Calculated properties

We ran HSE06 on chalcopyrite magnesium silicon nitride (I4̄2d) and found that its calculated band-gap energy is 4.74 eV. Experimentally, MgSiN2 (wurtzite-type superstructure, orthorhombic, Pna21) has a band gap of 5.6 eV (powder, X-ray absorption and emission spectroscopy). We ran r²SCAN on Ag₂MgGeS₄ (Pc) and found that its total magnetic moment per atom is 0.00 μB per atom. We ran HSE06 on Gd4PdO7 (P-1) and found that its calculated direct band gap is 2.93 eV. We ran r2SCAN+rVV10 on a (001) slab of Ba₂CdSb₂ (barium cadmium antimonide) (Cmc2₁) (remark: may be polar) and found that its specific surface energy is 0.62 J m-2. When Zn₂TaN₃ (zinc tantalum nitride) (Cmc2₁) is calculated with HSE06, the calculated band-gap energy is 3.49 eV. As measured, Zn2TaN3 (alloy, P63mc) has a band gap of 2.4 eV (film, UV-Vis absorption). We ran HSE06+D3 on ZnInGaTe₄ (zinc indium gallium telluride) (I4̄) and found that its mean atomic volume is 30.3 Å3/atom. We ran r2SCAN+rVV10 on Ba₃Bi₂O (barium bismuth oxide) (Cmcm) and found that its bulk elastic modulus is 33 GPa. When Y₆SnS₄ (yttrium tin sulfide) (Cmcm) is calculated with r²SCAN, the crystallographic density D_x is 5.00 g/cm3, the E_hull (compound itself excluded from the hull) is 11 meV per atom, the cohesive energy is 5.47 eV atom⁻¹ and the DOS at the Fermi level is 0.41 per eV per atom. When the (100) surface of LaCu3 (Cmcm) (slab: large) is calculated with RPBE, the E_ads(S) from RPBE is -2.49 eV. We ran r2SCAN+rVV10 on the (010) surface of Ag2SnTeSe2 (Cmc21) (remark: perhaps lowered by a distortion) and found that its specific surface energy is 0.31 J m-2. When K₂Sn₂Se₅ (potassium tin selenide) (C2/c) is calculated with r2SCAN+rVV10, the calculated direct band gap is 1.44 eV. When a (201̄) slab of SO₃ (sulfuric anhydride) (P2₁/c) is calculated with r2SCAN+rVV10, the specific surface energy is 0.13 J m-2.